DFT results

* chalcopyrite copper indium telluride: PET-OMAD-S (machine-learned potential) (remark: without LO-TO splitting) highest zone-center phonon 182 cm⁻¹
* hexagonal-diamond germanium (space group P6_3/mmc, No. 194), -1.2% (11-20) biaxial strain: r²SCAN (remark: without LO-TO splitting) highest zone-center phonon 302 cm⁻¹; vs experiment: unstrained Ge (4-layer polytype, P63/mmc): highest zone-centre phonon = 299 cm⁻¹ (powder, Raman)
* Mg2La2Pd (space group I4/mmm): PET-MAD-S 1.6 (machine-learned potential) (remark: without LO-TO splitting) highest zone-center phonon 218 cm⁻¹
* LiPbNO (space group R3m, No. 160): PET-OMat-S (machine-learned potential) (remark: without LO-TO splitting) highest zone-center phonon 534 cm⁻¹